DFT results

Task: estimate the r2SCAN+rVV10 result for InSb<sub>2</sub>Se<sub>3</sub> (P-1).
Answer: calculated minimum vertical gap between the valence and conduction bands 0.14 eV

Q: What does hybrid DFT (HSE06) give for La<sub>3</sub>Mn<sub>2</sub>S<sub>6</sub>Cl (P2<sub>1</sub>)?
A: The calculated minimum vertical gap between the valence and conduction bands is 2.89 eV.

Q: What does hybrid DFT (HSE06) give for ordered Sb<sub>2</sub>Se<sub>2.25</sub>S<sub>0.75</sub> (P-1)?
A: The calculated minimum vertical gap between the valence and conduction bands is 1.57 eV.

Task: estimate the hybrid DFT (HSE06) result for Y<sub>4</sub>Zr<sub>3</sub>O<sub>12</sub> (P-1).
Answer: calculated minimum vertical gap between the valence and conduction bands 5.96 eV and calculated SOC-corrected band gap 5.83 eV

Task: estimate the hybrid DFT (HSE06) result for AgAlTe2 (I-42d).
Answer: calculated minimum vertical gap between the valence and conduction bands 2.09 eV, calculated density 5.26 g/cm3 and E<sub>hull</sub> (compound itself excluded from the hull) -68 meV atom⁻¹
In the lab, it shows a band gap of 2.27 eV (chalcopyrite, direct).

Task: estimate the hybrid DFT (HSE06) result for RbSe4 (Pbcm).
Answer: calculated minimum vertical gap between the valence and conduction bands 1.68 eV and calculated SOC-corrected band gap 1.52 eV

Q: What does hybrid DFT (HSE06) give for wurtzite MgTe (P63mc)?
A: The calculated minimum vertical gap between the valence and conduction bands is 3.31 eV.
Measurements on it find a band gap of 3.49 eV (β, wurtzite, direct).

Q: What does r2SCAN0 give for LuInF<sub>6</sub> (Fm-3m)?
A: The calculated minimum vertical gap between the valence and conduction bands is 9.58 eV, the calculated SOC-corrected band gap is 9.06 eV, the calculated density is 4.58 g/cm3 and the E<sub>hull</sub> (compound itself excluded from the hull) is 37 meV atom⁻¹.

Task: estimate the hybrid DFT (HSE06) result for ordered Mg<sub>0.75</sub>Zn<sub>0.25</sub>S (Pmn2<sub>1</sub>).
Answer: calculated minimum vertical gap between the valence and conduction bands 4.29 eV

Q: What does hybrid DFT (HSE06) give for Cs2PbBr4 (I4/mmm)?
A: The calculated minimum vertical gap between the valence and conduction bands is 2.75 eV.

Task: estimate the hybrid DFT (HSE06) result for Li<sub>2</sub>Cd<sub>3</sub>O<sub>4</sub> (R-3m).
Answer: calculated minimum vertical gap between the valence and conduction bands 2.01 eV

Task: estimate the hybrid DFT (HSE06) result for Li3BN2 (P21/c).
Answer: calculated minimum vertical gap between the valence and conduction bands 4.80 eV

Task: estimate the hybrid DFT (HSE06) result for AlAsO<sub>4</sub> (I-4).
Answer: calculated minimum vertical gap between the valence and conduction bands 6.69 eV

Q: What does r2SCAN+U give for Fe3(SO4)4·2H2O (P21/c)?
A: The calculated minimum vertical gap between the valence and conduction bands is 0.61 eV.

Q: What does hybrid DFT (HSE06) give for Ag<sub>2</sub>CdSiSe<sub>3</sub>S (Cm)?
A: The calculated minimum vertical gap between the valence and conduction bands is 1.59 eV and the calculated SOC-corrected band gap is 1.47 eV.

Task: estimate the hybrid DFT (HSE06) result for HgZn3Te4 (I-42m).
Answer: calculated minimum vertical gap between the valence and conduction bands 1.56 eV and calculated SOC-corrected band gap 1.25 eV

Q: What does hybrid DFT (HSE06) give for Fe3Al2Si3 (P-1)?
A: The calculated minimum vertical gap between the valence and conduction bands is 1.16 eV.
In the lab, it shows a band gap of 0.18 eV (polycrystal, Arrhenius plot of resistivity).

Task: estimate the hybrid DFT (HSE06) result for K<sub>2</sub>MoS<sub>4</sub> (Pnma).
Answer: calculated minimum vertical gap between the valence and conduction bands 2.09 eV

Q: What does r2SCAN+U+rVV10 give for BaCuB<sub>2</sub>O<sub>5</sub> (C2)?
A: The calculated minimum vertical gap between the valence and conduction bands is 2.60 eV.

Task: estimate the hybrid DFT (HSE06) result for GePN<sub>3</sub> (P2<sub>1</sub>).
Answer: calculated minimum vertical gap between the valence and conduction bands 5.52 eV and calculated SOC-corrected band gap 5.48 eV

Task: estimate the DFT (r2SCAN) result for elpasolite Rb<sub>2</sub>NaYF<sub>6</sub>.
Answer: calculated minimum vertical gap between the valence and conduction bands 7.60 eV

Task: estimate the hybrid DFT (HSE06) result for AlSiCN (Pca2<sub>1</sub>).
Answer: calculated minimum vertical gap between the valence and conduction bands 4.34 eV

Q: What does hybrid DFT (HSE06) give for La2MgO4 (Cmce)?
A: The calculated minimum vertical gap between the valence and conduction bands is 4.85 eV, the calculated density is 6.34 g/cm3 and the E<sub>hull</sub> (compound itself excluded from the hull) is 58 meV atom⁻¹.

Q: What does DFT (r2SCAN) give for MgMnTe<sub>4</sub> (P2<sub>1</sub>/c)?
A: The calculated minimum vertical gap between the valence and conduction bands is 0.71 eV.

Task: estimate the r2SCANh result for TlLaS<sub>2</sub> (R-3m).
Answer: calculated minimum vertical gap between the valence and conduction bands 3.43 eV, calculated SOC-corrected band gap 2.77 eV, calculated density 5.75 g/cm3 and E<sub>hull</sub> (compound itself excluded from the hull) -2 meV atom⁻¹

Q: What does hybrid DFT (HSE06) give for CaMg<sub>2</sub>Bi<sub>2</sub> (P-3m1)?
A: The calculated minimum vertical gap between the valence and conduction bands is 1.13 eV.

Task: estimate the hybrid DFT (HSE06) result for NaLiZnS<sub>2</sub> (P3m1).
Answer: calculated minimum vertical gap between the valence and conduction bands 3.07 eV
In the lab, NaLiZnS2 (alloy, P-3m1) shows a band gap of 3.41 eV (UV-Vis transmission).

Q: What does DFT (r2SCAN) give for gamma-Be<sub>2</sub>(BO<sub>3</sub>)F?
A: The calculated minimum vertical gap between the valence and conduction bands is 6.99 eV.

Q: What does r2SCAN+U give for Bi6Fe2Ti3O18 (Cm)?
A: The calculated minimum vertical gap between the valence and conduction bands is 2.53 eV.

Q: What does HSE06+D3 give for brucite-type Fe(OH)<sub>2</sub>?
A: The calculated minimum vertical gap between the valence and conduction bands is 3.06 eV and the calculated density is 3.67 g/cm3.
As measured, it has a density of 3.4 g/cm³ (C6 type).

Task: estimate the hybrid DFT (HSE06) result for AgCu<sub>2</sub>SbS<sub>4</sub> (I-42m).
Answer: calculated minimum vertical gap between the valence and conduction bands 0.71 eV

Q: What does hybrid DFT (HSE06) give for MnSb2O6 (P-31m)?
A: The calculated minimum vertical gap between the valence and conduction bands is 3.17 eV, the calculated density is 5.96 g/cm3 and the E<sub>hull</sub> (compound itself excluded from the hull) is 22 meV atom⁻¹.
Measurements on MnSb2O6 (P321) find a band gap of 1.78 eV (nanostructure, photoacoustic spectroscopy).